DFT results

r2SCAN+rVV10 run on HfMo4Se10 (P-3m1, trigonal) finished: atomic volume = 21 Å^3/atom
DFT-PBEsol run on MoTa2W3 (P4/mmm, tetragonal) finished: atomic volume = 16 Å^3/atom
Tersoff (force field) run on lonsdaleite Ge, ε_[1-100] = +3%, uniaxial finished: atomic volume = 23 Å^3/atom; vs lab value: unstrained Ge (Fd-3m): volume = 22.64 Å³/atom (298 K, diffraction)
DFT-PBEsol run on MgGa2SiN4 (I-42m, tetragonal) finished: atomic volume = 11 Å^3/atom
hybrid DFT (HSE06) run on Y2AgGa (Amm2, orthorhombic) finished: atomic volume = 24 Å^3/atom
DFT (r2SCAN) run on KRb3In4Pb2Sn2 (I4mm) finished: atomic volume = 36 Å^3/atom
DFT (r2SCAN) run on hexagonal CdS, ε_[0001] = -1%, uniaxial finished: atomic volume = 25 Å^3/atom; vs lab value: unstrained CdS (P63mc): volume = 25.12 Å³/atom (diffraction)
hybrid DFT (HSE06) run on Cd2Ga2O5 (R3m, rhombohedral) finished: atomic volume = 13 Å^3/atom
PET-OMat-S (machine-learned potential) run on AlB7N8 (P3m1, trigonal), biaxially strained by -0.5% in the (0001) plane finished: atomic volume = 6 Å^3/atom
HSE03 run on CoPdSn4 (P4/mmm) finished: atomic volume = 21 Å^3/atom
hybrid DFT (HSE06) run on TiMoGe2Si2 (Amm2, orthorhombic) finished: atomic volume = 14 Å^3/atom
PBEsol+D4 run on wurtzite GaN (P6_3mc, hexagonal) finished: atomic volume = 11 Å^3/atom; vs lab value: volume = 11.52 Å³/atom (diffraction)
hybrid DFT (HSE06) run on Cs2MgPbSe4 (I-42m, tetragonal) finished: atomic volume = 35 Å^3/atom
DFT (r2SCAN) run on R-Nb2O5 (C2/m, monoclinic), ε_[010] = -2%, uniaxial finished: atomic volume = 14 Å^3/atom; vs lab value: unstrained Nb2O5 (C2/m): volume = 14.64 Å³/atom (diffraction)
AM05 run on HgZn2CdSSe3 (Cm, monoclinic) finished: atomic volume = 25 Å^3/atom
SevenNet-l3i5 (machine-learned potential) run on CaLaSe2 (R-3m, rhombohedral) finished: atomic volume = 27 Å^3/atom
HISS run on Zr2CN (I4_1/amd, tetragonal) finished: atomic volume = 12 Å^3/atom
MACE-MPA-0 (machine-learned potential) run on CoAuSn4 (P4/mmm, tetragonal) finished: atomic volume = 23 Å^3/atom
DFT (r2SCAN) run on LaCu3B (Pm-3m, cubic) finished: atomic volume = 15 Å^3/atom
DFT-PBEsol run on Ti6PdSn2 (P-62m) finished: atomic volume = 18 Å^3/atom
hybrid DFT (HSE06) run on WAl3 (Pm-3m, cubic) finished: atomic volume = 15 Å^3/atom
TM run on t-ZrO2 finished: atomic volume = 11 Å^3/atom; vs lab value: volume = 11.13 Å³/atom (diffraction)
SevenNet-l3i5 (machine-learned potential) run on BaSrCa2O8 (C2/m) (remark: doubtful: it relaxed to a cell whose proportions differ from the given one's by over 8%) finished: atomic volume = 15 Å^3/atom
DFT (r2SCAN) run on Be2Hg2ZnS5 (I-4m2, tetragonal), ε_[110] = -3.6%, uniaxial finished: atomic volume = 19 Å^3/atom
SCAN run on TaPtGa (F-43m, cubic) finished: atomic volume = 18 Å^3/atom
DFT (LDA) run on AuAlS2 (P4_2/m, tetragonal) finished: atomic volume = 22 Å^3/atom
DFT (LDA) run on CdMg2S3 (P3m1, trigonal) finished: atomic volume = 23 Å^3/atom
MACE-MPA-0 (machine-learned potential) run on SrPdP (I4_1md, tetragonal), ε_[100] = -0.5%, uniaxial finished: atomic volume = 22 Å^3/atom
hybrid DFT (HSE06) run on VRh3 (Pm-3m, cubic) finished: atomic volume = 13 Å^3/atom; vs lab value: volume = 13.55 Å³/atom (diffraction)
GFN1-xTB (tight binding) run on InGa6P7 (R3m, rhombohedral), biaxially strained by -1% in the (0001) plane finished: atomic volume = 22 Å^3/atom
hybrid DFT (HSE06) run on Cu2CdSiS2Te2 (C2) finished: atomic volume = 24 Å^3/atom
DFT-PBEsol run on Tl2In3Cl2Br3 (Cm, monoclinic) finished: atomic volume = 33 Å^3/atom